{"formula": "Li5Ga2Al3O10", "sg": "No. 160", "xc": "DFT (r2SCAN)", "mean atomic volume [Å^3/atom]": 8.4}
{"formula": "K2HgCdP2", "sg": "Ibam", "xc": "r²SCAN+rVV10", "mean atomic volume [Å^3/atom]": 25.4}
{"formula": "Li2MoO4", "sg": "No. 121", "xc": "DFT (r2SCAN)", "mean atomic volume [Å^3/atom]": 13.3, "experiment": "Li2MoO4 (R-3): volume 13.49 Å³/atom (150 K, diffraction)"}
{"formula": "Hg4AsCl4", "sg": "No. 12", "xc": "r²SCAN+rVV10", "mean atomic volume [Å^3/atom]": 25.9}